O5 Sn1 W1 (I4mm, tetragonal) was studied in DFT (LDA), where its calculated direct gap Eg,dir equals 2.208 eV.

Within Stillinger-Weber (force field), ordered Cd0.875Zn0.125S (P3m1, trigonal) (biaxially strained by -0.8% in the (11-20) plane) is found to have a V/N of 24 Å³ per atom.

ordered K0.6Na0.4Cl (Immm, orthorhombic) was studied in DFT (LDA), where its calculated direct gap Eg,dir equals 4.702 eV.

C2 Si1 Zr1 (P63mc, hexagonal) was studied in DFT-r2SCAN, where its effective mass of electrons equals 0.25 m_0.

Within DFT-PBEsol, S2 Zr1 (P21/c, monoclinic) (biaxially strained by -1.6% in the (010) plane) is found to have a length of lattice vector a of 5.937 Å, a lattice parameter b of 6.415 Å, a lattice parameter c of 6.193 Å, a ρ of 4.433 g/cm^3, an average distance from each atom to its closest neighbor of 2.532 Å and a minimum distance from S to its nearest neighbors of 2.504 Å. Experiment gives unstrained S2 Zr1 (hexagonal, P-3m1) a density of 3.87 g/cm³.

Br2 Mn1 Sb2 V1 (Pm, monoclinic) was studied in DFT-PBEsol, where its E_f equals -0.2 eV per atom.

Within HSE06@PBE, a nanosheet of Bi1 Sb3 Se2 Te4 (+0.5% in-plane biaxial strain) is found to have an E_vac − E_CBM of 4.4 eV.

Within DFT-PBE, Heusler Ni2MgSn is found to have a N(E) within ~0.2 eV of EF of 0.513 states/eV per atom and an avg. Fermi velocity vF of 6.419 10⁵ m/s.

Within PET-OMat-S (machine-learned potential), B1 C3 Mo6 (Amm2, orthorhombic) is found to have an E_f of 0.1 eV per atom.

Within PET-MAD-S 1.6 (machine-learned potential), CoAgZn2 (P4/mmm) (+1% biaxial strain in the (001) plane) is found to have a V/N of 13 Å³ per atom.

Within MACE-MPA-0 (machine-learned potential), S1 Se1 Sn4 Te2 (P2/m, monoclinic) is found to have a K0 of 43 GPa.

Li1 O2 V1 (R-3m, rhombohedral) (uniaxial ε_[0001] = -3%, ε⊥ = 0) was studied in DFT-PBEsol, where its lowest zone-center optical phonon frequency (negative if imaginary) equals 314.1 cm-1.

Within EAM (force field), Ag1 Ni1 (R-3m, rhombohedral) (uniaxial strain ∥ [0001]: +1.5%) (remark: without LO-TO splitting) is found to have a maximum zone-center phonon frequency (no LO-TO splitting) of 214 cm-1.

Within HSE06@PBE, Ca2ZrSnO6 (P4/mmm) is found to have a calculated direct gap Eg,dir of 4.594 eV.

Within DFT-PBEsol, Ag1 Li3 (Fm-3m, cubic) (biaxially strained by +1.6% in the (001) plane) is found to have a V/N of 16 Å³ per atom.

Ba1 O6 Sr1 Ti2 (P4/mmm, tetragonal) (P = 12 GPa) was studied in DFT (LDA), where its length of lattice vector a equals 3.838 Å, its lattice parameter c equals 7.669 Å, its ρ equals 6.123 g/cm^3, its average distance from each atom to its closest neighbor equals 2.066 Å and its average distance from the Ti site to its 6 nearest neighbors equals 1.919 Å.

Within HSE06@PBE, LN-type ZnSnO3 is found to have a calculated Eg of 3.1 eV. In the lab, it shows a band gap of 3.4 eV.

zincblende GaBi (F-43m, cubic) was studied in DFT-r2SCAN, where its N(E) within ~0.2 eV of EF equals 0.080 states/eV per atom.

Au1 Na1 O8 Re2 (I-4, tetragonal) (P = 3 GPa) was studied in DFT-PBEsol, where its effective mass of electrons equals 0.73 m_0.

cubic LaAlO3 was studied in optB88-vdW, where its calculated direct gap Eg,dir equals 3.544 eV. In experiments on LaAlO3 (R-3c), the band gap is 5.6 eV (single crystal, optical measurement).

Within SevenNet-0 (machine-learned potential), Hg1 Mg1 Te3 Zn1 (P3m1, trigonal) (50% unlike-species pairs, P3m1 ordering) is found to have an E_f of -0.5 eV per atom.

Ti3Nb3Al2C4 (P-3m1) (+3% biaxial strain in the (10-10) plane, other dimensions held) was studied in RPBE, where its N(E) within ~0.4 eV of EF equals 0.344 states/eV per atom.

ordered WSe1.5S0.5 (Cm, monoclinic) (biaxially strained by +2.4% in the (001) plane) was studied in GFN1-xTB (tight binding), where its V/N equals 19 Å³ per atom.

Al1 C1 Mo4 P2 (P-3m1, trigonal) was studied in SevenNet-0 (machine-learned potential), where its Hill-averaged shear modulus GH equals 48.44 GPa, its E_VRH equals 134.6 GPa, its stiffness matrix element C11 equals 253.9 GPa, its stiffness matrix element C12 equals 172.0 GPa, its stiffness matrix element C13 equals 167.0 GPa and its stiffness matrix element C33 equals 316.7 GPa.